First-principles data

When Al4PtIr (C2/m) is calculated with MS0, the ΔHf is -0.80 eV/atom.
We ran PBEsol on MgAgZn (Imma) (remark: without LO-TO splitting) and found that its highest phonon wavenumber at q = 0 (without LO–TO splitting) is 275 1/cm.
We ran WC on full-Heusler GaRu2Nb (constrained to the NbRu2Al lattice) and found that its average DOS within approximately ±0.2 eV of the Fermi level is 0.072 states/eV per atom.
When OsLaSi3 (I4mm) is calculated with mBEEF, the average volume per atom is 17.8 Å³/atom.
We ran r2SCAN on C40 CrSi2 (P6222) (uniaxially strained by -3.6% along [0001], zero transverse strain) and found that its strain energy Es is 23.96 meV per atom and its uniaxial stress σ (positive in tension) is -19.39 GPa.
When ScAsO4 (Cmmm) is calculated with r2SCAN, the ΔHf is -2.36 eV/atom.
We ran HSE06 on BN (F-43m) (+0.75% shear deformation between [110] and [001]) (remark: without LO-TO splitting) and found that its highest phonon wavenumber at q = 0 (without LO–TO splitting) is 1093 1/cm. In the lab, unstrained BN (zinc blende (cubic), F-43m) shows a highest zone-centre phonon of 1056 cm⁻¹ (Raman scattering).
We ran HSE06 on Ca3BBiO3 (P63/mmc) (constrained to the Ca3BSbO3 lattice) and found that its calculated direct band gap is 2.694 eV.
When Pd2V3 (I4/mmm) (constrained to the V3Au2 lattice) is calculated with PBEsol, the average DOS within approximately ±0.2 eV of the Fermi level is 0.943 states/eV per atom.
When Bi3GaAl2Rb3H3 (R3) is calculated with r²SCAN+D3(BJ), the reciprocal of the direction-averaged inverse hole effective mass is 0.099 m₀.
We ran SOGGA on CoPd3 (P4/mmm) (+1% biaxial strain in the (001) plane) and found that its lowest zone-center optical phonon frequency (negative if imaginary) is 119.9 1/cm.
When AgZn3Ca8 (P422) is calculated with PET-MAD-S 1.6 (machine-learned potential), the ΔHf is -0.16 eV/atom.